Mo2SSe3 [P3m1], +2% biaxial strain in the (0001) plane, other dimensions held by HSE06@PBE -> computed band gap 0.98 eV
ferroferric oxide [Fd-3m, no. 227], at 8 GPa by DFT (PBEsol) (remark: doubtful) -> density of states within about 0.4 eV of the Fermi level 0.507 states/eV per atom, spin polarisation near the Fermi level -56.01 %
ordered YSc$_{0.5}$In$_{0.5}$N$_{2}$ [Pmmm, no. 47] by TPSS -> formation energy -1.31 eV per atom
matlockite-type BaFI by DFT (PBE) -> lattice constant a 4.636 Å, lattice constant c 8.477 Å, density 5.162 g/cm³, mean distance to the nearest neighbour 3.009 Å, shortest distance from Ba to its first shell of neighbours 2.708 Å, longest distance from Ba to its first shell of neighbours 2.708 Å; vs lab value: a = 4.66 Å (PbFCl type); BaFI (P4/nmm): density 5.45 g/cm³ (Eu-doped)
CdInAlO$_{4}$ [R3m, no. 160], +1% uniaxial strain along [0001] by PBE+D3 (remark: doubtful: the differences between the cells may be largely numerical noise or rounding) -> electron effective mass 0.20 electron masses
Ga$_{5}$AlP$_{6}$ [P3m1, no. 156] by DFT (PBE) -> computed smallest direct gap 1.366 eV
ordered In$_{0.5}$Ga$_{0.5}$AlS$_{3}$ [R3, no. 146] by DFT (PBEsol) -> formation energy -0.82 eV per atom
rutile niobium dioxide by WC -> density of states within about 0.2 eV of the Fermi level 0.491 states/eV per atom
Al8P2As3Sb3 [P3m1], on the lattice of Ga8P2As3Sb3 by DFT (r2SCAN) -> computed smallest direct gap 0.509 eV
ordered Sc$_{0.75}$Al$_{0.25}$N [P4/mmm, no. 123], +1.2% uniaxial strain along [110] by DFT (PBEsol) -> volume 10.6 Å³ per atom
Fe$_{3}$PdNi$_{2}$ [C2/m, no. 12], +1% biaxial strain in the (001) plane by WC -> density of states within about 0.2 eV of the Fermi level 0.819 states/eV per atom, spin polarisation near the Fermi level -61.94 %, largest spin moment on one atom 2.825 μB
ordered W$_{0.5}$Mo$_{0.5}$S$_{2}$, 2D form, +2% uniaxial strain along a shortest lattice vector, other dimensions held by HSE06@PBE -> computed smallest direct gap 2.279 eV
Ti$_{4}$AlSi$_{3}$ [I4/mmm, no. 139] by DFT (PBEsol) -> formation energy -0.58 eV per atom
FeCoPt [Imm2] by DFT (PBEsol) -> lattice constant a 2.640 Å, lattice constant b 3.557 Å, lattice constant c 7.950 Å, density 13.79 g/cm³, mean distance to the nearest neighbour 2.550 Å
ordered Ge$_{0.5}$Si$_{0.5}$O$_{2}$ [C2, no. 5], on the lattice of SnSiO4 by DFT (LDA) (remark: doubtful) -> hole mass (harmonic mean over directions) 3.038 m_e
AlSi$_{3}$ [P-6m2, no. 187] by DFT (PBEsol) -> formation energy 0.28 eV per atom
ordered AgCl$_{0.5}$I$_{0.5}$ [Amm2, no. 38] by DFT (LDA) (remark: doubtful: it relaxed to a cell whose proportions differ from the given one's by over 8%; without LO-TO splitting) -> highest zone-center phonon 168 cm⁻¹
Pb$_{3}$ZnS$_{3}$Se [Pm, no. 6] by DFT (r2SCAN) -> computed band gap 1.20 eV
PbHgS$_{2}$ [P3m1, no. 156] by DFT (PBEsol) -> hole mass (harmonic mean over directions) 0.636 m_e
ordered Hf$_{0.5}$Ti$_{0.5}$Te$_{2}$ [P-4m2, no. 115] by MACE-MPA-0 (machine-learned potential) -> lowest optical phonon at the zone centre (negative if imaginary) -44.34 cm⁻¹
Cs$_{2}$AuAlI$_{6}$ [P4/mmm, no. 123] by DFT (PBEsol) (remark: doubtful) -> density of states within about 0.2 eV of the Fermi level 0.088 states/eV per atom
MnTe [P63/mmc], +1% biaxial strain in the (11-20) plane by DFT (PBE) -> mean Fermi velocity 3.423 10⁵ m/s, largest spin moment on one atom 3.812 μB; vs lab value: MnTe (P63/mmc): ordered moment 4.62 μB (for Mn, at 2 K, by neutron diffraction, on a single crystal)
RuSi$_{2}$ [Fm-3m, no. 225] by DFT (LDA) -> volume 14.6 Å³ per atom
ordered MoS$_{0.5}$Se$_{0.5}$Te [Cm, no. 8] by rVV10 -> lattice constant a 27.72 Å, lattice constant b 3.440 Å, lattice constant c 5.937 Å, density 6.669 g/cm³, mean distance to the nearest neighbour 2.569 Å, β of the conventional cell 100.9 °
TiO2 [P3221] by HSEsol -> computed smallest direct gap 5.123 eV; vs lab value: TiO2 (anatase, I41/amd): smallest direct gap 3.5 eV
ordered In$_{0.25}$Al$_{0.75}$As [P2/m, no. 10] by DFT (r2SCAN) -> lattice constant a 6.171 Å, lattice constant b 3.800 Å, lattice constant c 6.643 Å, density 5.282 g/cm³, mean distance to the nearest neighbour 2.626 Å, β of the conventional cell 91.22 °
Ba$_{3}$Ru$_{2}$O$_{7}$ [I4/mmm, no. 139], -1% uniaxial strain along [001] by DFT (PBEsol) -> spin polarisation near the Fermi level -12.13 %, energy relative to the unstrained cell 0.296 meV/atom, uniaxial stress, positive in tension -0.642 GPa
zirconium nitride bromide, 2D form by DFT (PBEsol) -> electron affinity 4.74 eV
ordered Sn$_{0.25}$Ge$_{0.625}$Si$_{0.125}$ [I-42m, no. 121], -1% biaxial strain in the (001) plane by DFT (PBEsol) -> lattice constant a 5.792 Å, lattice constant c 11.88 Å, density 5.238 g/cm³, mean distance to the nearest neighbour 2.481 Å, shortest distance from Si to its first shell of neighbours 2.430 Å, longest distance from Si to its first shell of neighbours 2.430 Å
ordered Mg$_{0.25}$Cd$_{0.25}$Zn$_{0.5}$O [P3m1, no. 156], -0.75% biaxial strain in the (0001) plane by PBE+D4 -> computed smallest direct gap 0.421 eV
Fe2PtNi [Pmmm] by DFT (r2SCAN) -> magnetic moment 1.80 μB per atom
ordered In$_{0.25}$Al$_{0.75}$Sb$_{0.5}$As$_{0.5}$ [Amm2, no. 38], on the lattice of GaAl3Sb2As2 by MACE-MPA-0 (machine-learned potential) -> shear modulus (Hill average) 25.20 GPa, Young's modulus (Hill average) 67.57 GPa, Poisson's ratio (Hill average) 0.341, longitudinal speed of sound in a polycrystal 4.748 km/s, transverse speed of sound in a polycrystal 2.335 km/s, elastic Debye temperature 262.0 K